First-principles data

r²SCAN run on rhombohedral Bi₃SmO₆ in R3 finished: ΔEf = -1.84 eV per atom
r²SCAN run on hexagonal ZnZr₅Sb₃ in P6₃/mcm finished: ΔEf = -0.81 eV per atom
r²SCAN run on Pt15Sc16WO56 in R-3m finished: ΔEf = -2.19 eV per atom
r²SCAN run on cubic ordered Ga₀.₂₅Al₀.₇₅ in Pm3̄m finished: ΔEf = 0.06 eV per atom
r2SCAN+rVV10 run on Pd7Se2 in P21/c finished: ΔEf = -0.18 eV per atom
r²SCAN run on tetragonal Ga₃ZnCa in I4mm finished: ΔEf = -0.42 eV per atom
r2SCAN+rVV10 run on hexagonal Cu₇As in P6̄m2 finished: ΔEf = 0.03 eV per atom
r2SCAN+rVV10 run on KTaO3 in Pm-3m, no spin finished: ΔEf = -2.99 eV per atom; vs observed: KTaO3 (perovskite, Pm-3m): formation enthalpy -1408 kJ/mol, or -2.919 eV/atom (powder, calorimetry)
r²SCAN run on rhombohedral Cu₄PtEr in R3m finished: ΔEf = -0.44 eV per atom
r²SCAN run on triclinic Rh₇AlBa₈F₄₀ in P1̄ finished: ΔEf = -2.98 eV per atom
r²SCAN run on tetragonal Cd₃AuCa₄ in P4/mmm finished: ΔEf = -0.48 eV per atom
r²SCAN run on trigonal ordered In₀.₅Al₀.₅N in P3m1 finished: ΔEf = -0.74 eV per atom